Simulation summary

Formula  Space group  System  Method  Volume [Å³ per atom]  lab value
AgNiCl$_4$  P2/m, No. 10  -  r²SCAN+U  22.9  -
TlAgS$_2$  I$\bar{4}$2d, No. 122  -  r²SCAN+rVV10  25.3  -
ReNiB  Pnma, No. 62  -  DFT (r2SCAN)  9.9  -
MnFeP  P6$_3$mc, No. 186  -  DFT (r2SCAN)  12.0  -
Sc$_3$Ni$_2$Al$_3$  Cmcm, No. 63  -  DFT-PBE  17.5  -
LiIrF$_4$  P2/c, No. 13  without spin polarization  DFT (r2SCAN)  11.2  -
K2Zn3Nb2S9  P1  -  DFT (r2SCAN)  27.0  -
KBaRh4As4  Cmmm  -  DFT (r2SCAN)  21.3  -
CsAuBr3 perovskite  I4/mmm  -  PBE0  37.1  -
SrSmIr  Cmcm  -  DFT (r2SCAN)  31.7  -
Zr2Pb  I4/mmm  -  DFT (r2SCAN)  23.6  -
RbSc(SeO3)2  P63mc  -  DFT (r2SCAN)  16.8  volume = 16.57 Å³/atom (298 K, diffraction)
Li3ZrN2  P-3m1  -  DFT (r2SCAN)  8.9  -
CsAgCl3  I4/mmm  -  HSEsol  27.8  volume = 28.23 Å³/atom (diffraction)
Y$_{13}$Ni$_2$Ga$_4$  Immm, No. 71  without spin polarization  DFT (r2SCAN)  27.5  -
KZnBi  P6$_3$/mmc, No. 194  -  r²SCAN+rVV10  32.6  -
Zn$_2$(Se$_2$)$_2$·11H$_2$O  P2$_1$, No. 4  -  r²SCAN+rVV10  11.7  -
cubic Laves phase ZrCo$_2$  -  -  DFT (r2SCAN)  14.0  volume = 13.89 Å³/atom (diffraction)
RbScCl2F2  P4/mmm  -  DFT (r2SCAN)  23.2  -
C15 TaCo$_2$  -  -  DFT-PBE  12.7  volume = 12.59 Å³/atom (diffraction)
LaIr$_5$B$_4$  P2/m, No. 10  -  DFT-PBE  12.9  -
LiGaI$_4$  P2$_1$/c, No. 14  -  r²SCAN+rVV10  35.9  -
UPTe  I4/mmm, No. 139  -  r²SCAN+rVV10  24.0  volume = 23.85 Å³/atom (diffraction)
Fe$_2$O(PO$_4$)  C2/c, No. 15  -  r²SCAN+U  11.2  volume = 11.10 Å³/atom (diffraction)
MoSiO$_4$  I4$_1$/amd, No. 141  without spin polarization  DFT (r2SCAN)  10.3  -
RbMn$_2$AlO$_6$  P$\bar{3}$1c, No. 163  -  r²SCAN+rVV10  14.0  -
BaCuSe$_2$  P4/nmm, No. 129  -  DFT (r2SCAN)  24.6  -
DyAsO$_4$  I4$_1$/amd, No. 141  -  DFT-PBE  13.5  volume = 13.10 Å³/atom (diffraction)
RbCuZnS$_2$  I4/m, No. 87  -  DFT (r2SCAN)  22.8  -
L21 Cu$_2$HfAl  -  -  DFT-PBE  15.0  -
tetragonal BaTiN2  I-42d  -  HSEsol  16.4  -
NbRuSb half-Heusler  -  -  DFT (r2SCAN)  19.5  -